DFT results

With MS2, we obtain for cadmium chloride (CdCl2) in R-3m, #166 a formation energy of -1.17 eV/atom. Experiment gives CdCl2 (R-3m) a formation enthalpy of -391 kJ/mol, or -1.35 eV/atom (298 K, thermochemical tables).
Calculations on tetragonal uranium disilicide with PBE yield a formation energy of -0.34 eV/atom. When it is measured, the formation enthalpy is -128.1 kJ/mol (tellurium reaction calorimetry).
With SCAN, we obtain for 1T-tin disulfide a formation energy of -0.45 eV/atom. In experiments on it, the formation enthalpy is -167 kJ/mol, or -0.577 eV/atom (298 K).
With r2SCAN, corrected for spin-orbit coupling, we obtain for osmium diselenide (OsSe2) in Pa-3, #205 a formation energy of -0.26 eV/atom. In experiments on it, the formation enthalpy is -136 kJ/mol, or -0.4698 eV/atom (powder, 298 K, torsion effusion decomposition pressures).
With vdW-DF-cx, we obtain for nickelphosphide (trinickel phosphide) a formation energy of -0.47 eV/atom. In experiments on it, the formation enthalpy is -192 kJ/mol (give or take 0.021, interpolated from the trend with composition, by direct drop calorimetry).
Calculations on ScRh3 in Pm-3m with B3LYP yield a formation energy of -0.84 eV/atom. Measurements on it find a formation enthalpy of -0.5358 eV/atom (powder, direct synthesis calorimetry).
Calculations on ZnErCsSe3 in Cmcm, #63 with MS2 yield a formation energy of -1.48 eV/atom.
With HSEsol, we obtain for gamma-indium monoselenide a formation energy of -0.62 eV/atom. Experiment gives it a formation enthalpy of -118 kJ/mol (rhombohedral, 298 K).